First-principles data

Compound & Space group & Case & experimental value & Functional & Remark & Cell volume per atom [Å³ per atom] \\
\hline
W2GeSi3 & Cmmm & -1% uniaxial strain along [100] & - & SevenNet-0 (machine-learned potential) & - & 14.1 \\
AlGa₃Eu & I4mm & uniaxial strain ∥ [001]: +0.8% & - & SevenNet-0 (machine-learned potential) & - & 21.1 \\
RuO₂ & P4₂/mnm & under an applied pressure of 9 GPa & RuO2 (P42/mnm) at ambient pressure: volume 10.46 Å³/atom (diffraction) & GGA-PBEsol & - & 10.0 \\
PtCo₂RuSi₈ & Pmmm & - & - & GGA-PBEsol & - & 13.8 \\
W2MoN3 & Imm2 & -1.2% biaxial strain in the (001) plane & - & SevenNet-0 (machine-learned potential) & - & 10.3 \\
Sn₃Co₂Fe & Cmmm & uniaxial strain ∥ [100]: +0.5% & - & PET-OMat-S (machine-learned potential) & - & 17.6 \\
ZnCa₂N₂ & I4/mmm & under biaxial strain of +0.8% in the (001) plane & unstrained ZnCa2N2 (I4/mmm): volume 16.26 Å³/atom (diffraction) & GGA-PBEsol & - & 15.9 \\
α-cristobalite SiO₂ & - & - & volume 14.27 Å³/atom (diffraction) & r²SCAN & - & 14.4 \\
TiHfMgBaO₆ & F4̄3m & - & - & GGA-PBEsol & - & 12.9 \\
GaInSe₂ & P6₃mc & - & - & PBE+D3 & - & 27.6 \\
HgMgS₂ & P4̄m2 & - & - & PET-OMat-S (machine-learned potential) & - & 24.9 \\
TiZrSe₄ & P4̄m2 & under an applied pressure of 4.5 GPa & TiZrSe4 (P2/m) at ambient pressure: volume 23.13 Å³/atom (diffraction) & GGA-PBEsol & - & 20.9 \\
TaScLiS₄ & P2/m & - & - & SevenNet-l3i5 (machine-learned potential) & - & 19.4 \\
cubic TiSrO₃ & - & uniaxial strain ∥ [111]: -1.6% & unstrained TiSrO3 (Pm-3m): volume 11.91 Å³/atom (diffraction) & rigid-ion Morse (force field) & - & 12.0 \\
rhombohedral Bi₂Se₃ & R3̄m & - & volume 28.38 Å³/atom (diffraction) & MACE-MPA-0+D3(BJ) (machine-learned potential) & - & 28.3 \\
SnHfSSe3 & P3m1 & - & - & PET-MAD-S 1.6+D3(BJ) (machine-learned potential) & - & 25.0 \\
CuNi₂Mn & Cmmm & - & - & LDA & - & 10.5 \\
AlSc₄Y₂N₇ & Imm2 & - & - & GGA-PBE & - & 12.1 \\
rock-salt GaN & Fm-3m & +0.8% uniaxial strain along [111] & unstrained GaN (P63mc): volume 11.52 Å³/atom (diffraction) & GGA-PBE & - & 9.8 \\
Fe₂BiTiO₆ & R3 & - & - & GGA-PBEsol & not the ground state & 11.5 \\
wurtzite GaAs & P63mc & +2.4% uniaxial strain along [0001] & unstrained GaAs (F-43m): volume 22.59 Å³/atom (diffraction) & Tersoff (force field) & - & 22.8 \\
B2 PtSc & - & - & volume 17.48 Å³/atom (diffraction) & RPBE & - & 18.4 \\
NaInO & P4/mmm & under biaxial strain of +0.75% in the (001) plane & - & GGA-PBE & - & 17.8 \\
VTaTi₆C₄ & Cm & under an applied pressure of 6 GPa & - & SevenNet-0 (machine-learned potential) & - & 12.6 \\
Cs₂FCl & P4/mbm & - & - & GGA-PBEsol & - & 30.7 \\
WMoS2Se2 & P3m1 & -2% biaxial strain in the (0001) plane & - & r2SCAN+rVV10 & - & 18.7 \\
cubic CaTiO3 & Pm-3m & - & CaTiO3 (Pnma): volume 11.18 Å³/atom (diffraction) & GGA-PBE & - & 11.7 \\
zinc-blende HfC & F4̄3m & - & - & rev-vdW-DF2 & - & 15.8 \\
wurtzite InAs & - & - & InAs (F-43m): volume 27.79 Å³/atom (diffraction) & PW91 & - & 29.8 \\
CdZr₂P₂ & P4mm & under an applied pressure of 10 GPa & - & PET-OMat-S (machine-learned potential) & - & 22.0 \\
Y₄AsO₄Cl & P2/m & uniaxial strain ∥ [010]: -0.5% & - & GGA-PBE & - & 17.3 \\
Pb₃SnGe₄ & P4̄3m & - & - & PBE+rVV10L & - & 32.2 \\